First-principles data

crystal & symmetry & case & lab value & functional & remark & result \\
\hline
Mn$_2$FeNi$_9$ & P4/mmm, no. 123 & - & - & PBE & - & lattice constant a 3.561 Å; lattice constant c 10.68 Å; density 8.507 g/cm³; mean distance to the nearest neighbour 2.506 Å \\
CoPtNi$_6$ & P4/mmm, no. 123 & - & - & r2SCAN & - & magnetic moment 0.83 μB per atom \\
Pb$_2$CGe & Pmn2$_1$, no. 31 & - & - & LDA & - & density 8.865 g/cm³; mean distance to the nearest neighbour 2.369 Å; lattice constant a 3.974 Å; lattice constant b 8.219 Å; lattice constant c 5.723 Å; mean distance from the Pb site to its first shell of neighbours 2.316 Å \\
Al$_4$As$_3$P & P-43m, no. 215 & - & - & PBE & - & static dielectric constant 11.3 \\
2H-silicon carbide & - & +3% equibiaxial strain in (0001), other strain components zero & - & PBE & - & mean distance to the nearest neighbour 1.919 Å; shortest distance from Si to its first shell of neighbours 1.919 Å; longest distance from Si to its first shell of neighbours 1.939 Å \\
YSbTe$_4$ & P-6m2, no. 187 & - & - & PBE & - & volume 34.0 Å³ per atom \\
Pt$_3$CoAl$_4$ & R3, no. 146 & - & - & PBE & - & calculated band gap 0.00 eV \\
Cs$_2$Ge$_2$Br$_3$I$_3$ & Pmmm, no. 47 & pressurized to 1 GPa & - & HSE06@PBE & - & calculated smallest direct gap 0.925 eV \\
HfSi$_5$C$_3$Ge$_3$ & P3m1, no. 156 & - & - & PET-OMat-S (machine-learned potential) & - & volume 15.3 Å³ per atom \\
TiNb$_3$Co$_4$ & P4/mmm, no. 123 & (001) biaxial strain, ε = +1% & - & PBE & - & volume 14.4 Å³ per atom \\
Al$_2$NP & P-6m2, no. 187 & - & - & PBE+D3 & - & volume 16.3 Å³ per atom \\
potassium tetrachloroplatinate & P4/mmm, no. 123 & - & formation enthalpy = -1064 kJ/mol, or -1.575 eV/atom & optB88-vdW & doubtful: it includes the strain energy of another functional's geometry & formation energy -1.67 eV per atom \\
InGaP2 & Cm & at 1 GPa & - & PBE+D3 & - & hole mass (harmonic mean over directions) 0.174 m_e \\
In5P3Sb2 & Cm & - & - & MACE-MPA-0 (machine-learned potential) & - & volume 30.0 Å³ per atom \\
BN & P-6m2 & +1.5% uniaxial strain along [11-20] & - & LDA & - & energy relative to the unstrained cell 5.124 meV/atom; uniaxial stress, positive in tension 12.37 GPa \\
SnSiO4 & C2 & - & - & SevenNet-0+D3(BJ) (machine-learned potential) & - & volume 17.5 Å³ per atom \\
BaSrZrTiO$_6$ & F-43m, no. 216 & pressurized to 5 GPa & - & PBEsol & - & lowest optical phonon at the zone centre (negative if imaginary) -97.11 cm⁻¹; mean electronic relative permittivity 5.499 \\
Ba$_2$InSbSe$_5$ & Cmc2$_1$, no. 36 & (001) biaxial strain, ε = -1.5% & unstrained Ba2InSbSe5 (Cmc21): volume = 29.56 Å³/atom (153 K, diffraction) & LDA & - & volume 28.2 Å³ per atom \\
MoVS$_4$ & - & 2D sheet, uniaxial strain of +2% in the sheet plane, transverse to the shortest primitive vector & - & MACE-MPA-0 (machine-learned potential) & - & energy relative to the unstrained cell 4.011 meV/atom; uniaxial stress, positive in tension 2.182 N/m \\
YScGaN$_3$ & P3m1, no. 156 & using the YScInN$_3$ cell parameters & - & PBE & - & mean distance to the nearest neighbour 2.320 Å; mean distance from the Ga site to its 6 nearest neighbours 2.303 Å \\
Mg$_{10}$CdPb & P-62m, no. 189 & - & - & PBE & - & density of states within about 0.4 eV of the Fermi level 0.392 states/eV per atom \\
YCo$_5$ & P6/mmm, no. 191 & -1.5% equibiaxial strain in (0001), other strain components zero & - & PBEsol & - & mean distance to the nearest neighbour 2.440 Å; shortest distance from Y to its first shell of neighbours 2.745 Å; longest distance from Y to its first shell of neighbours 3.073 Å \\
Pb$_2$SnTiO$_6$ & Imm2, no. 44 & - & - & PBEsol+U & - & hole mass (harmonic mean over directions) 0.697 m_e \\
CH & P-3m1, no. 164 & - & - & GW (G0W0 from PBE) & - & calculated band gap 5.58 eV \\
Fe$_7$Ni & P-6m2, no. 187 & - & - & MACE-MPA-0 (machine-learned potential) & - & lowest optical phonon at the zone centre (negative if imaginary) 34.71 cm⁻¹ \\
K2CoPdF6 & P4/mmm & - & - & PBEsol & - & volume 14.3 Å³ per atom \\
AgBiO$_2$ & C2/m, no. 12 & - & - & PBEsol & - & lattice constant a 12.39 Å; lattice constant b 3.540 Å; lattice constant c 6.614 Å; density 8.068 g/cm³; mean distance to the nearest neighbour 2.066 Å; β of the conventional cell 98.29 ° \\
Sc$_3$Ga$_2$N$_5$ & C2/m, no. 12 & - & - & PET-OMAD-S+D3(BJ) (machine-learned potential) & - & bulk modulus 219 GPa \\
In$_3$PAsBi & Pm, no. 6 & - & - & PBE & - & shortest distance from Bi to its first shell of neighbours 2.871 Å; longest distance from Bi to its first shell of neighbours 2.915 Å \\
Ti$_3$AlN & Pm-3m, no. 221 & +3% axial strain along [110] at fixed cross-section & - & MACE-MPA-0+D3(BJ) (machine-learned potential) & - & energy relative to the unstrained cell 10.98 meV/atom; uniaxial stress, positive in tension 8.265 GPa \\
Ga$_3$NAs$_2$ & P3m1, no. 156 & - & - & PBE & - & lattice constant a 3.808 Å; lattice constant c 9.381 Å; density 5.259 g/cm³; mean distance to the nearest neighbour 2.232 Å; shortest distance from N to its first shell of neighbours 1.961 Å; longest distance from N to its first shell of neighbours 1.961 Å \\
Li₂HgGeO₄ & C222₁ & uniaxial strain ∥ [010]: +3%, transverse dimensions constant & - & PBEsol & - & energy relative to the unstrained cell 3.874 meV/atom; uniaxial stress, positive in tension 3.334 GPa \\